Computed values

V₂Co₃Cu₃ (space group C2/m), -3% axial strain in the [001] direction
functional: DFT-LDA
density of states within about 0.2 eV of the Fermi energy: 0.634 states/eV per atom

BiFeO₃ (space group R3c)
functional: DFT (PBEsol)
remark: not the ground state
density of states within about 0.2 eV of the Fermi energy: 0.586 states/eV per atom
spin polarisation of the electronic states near the Fermi level: -63.75 %
highest spin moment of any atom: 2.595 μ_B
ΔE relative to C2/m: -7.24 meV per atom
experimental value: ordered moment 4.11 μB (rhombohedrally distorted perovskite, single crystal, for Fe)

C16 Zr₂Ni (space group I4/mcm), (001)-plane biaxial strain: +1.6%, cell clamped out of plane
functional: WC
density of states within about 0.2 eV of the Fermi energy: 1.173 states/eV per atom

rock-salt SnSb (space group Fm-3m), +1% biaxial strain in the (001) plane
functional: DFT-LDA
density of states within about 0.2 eV of the Fermi energy: 0.453 states/eV per atom
⟨vF⟩: 13.37 10⁵ m/s
energy relative to the unstrained structure: 2.775 meV per atom
average in-plane stress (tensile positive): 1.544 GPa

Hf₂Ti₃N₅ (space group R3̄m), -1% axial strain in the [0001] direction
functional: DFT (PBE)
density of states within about 0.2 eV of the Fermi energy: 0.401 states/eV per atom
energy relative to the unstrained structure: 1.174 meV per atom
applied uniaxial stress (σ > 0 for tension): -3.562 GPa

B2 MgAu (space group Pm3̄m)
functional: SCAN
density of states within about 0.2 eV of the Fermi energy: 0.264 states/eV per atom
⟨vF⟩: 14.19 10⁵ m/s

GeTi2C2Sn (space group P3m1)
functional: PW91
density of states within about 0.2 eV of the Fermi energy: 0.456 states/eV per atom

ZnWF₆ (space group R3̄)
functional: DFT (PBEsol)
density of states within about 0.2 eV of the Fermi energy: 1.601 states/eV per atom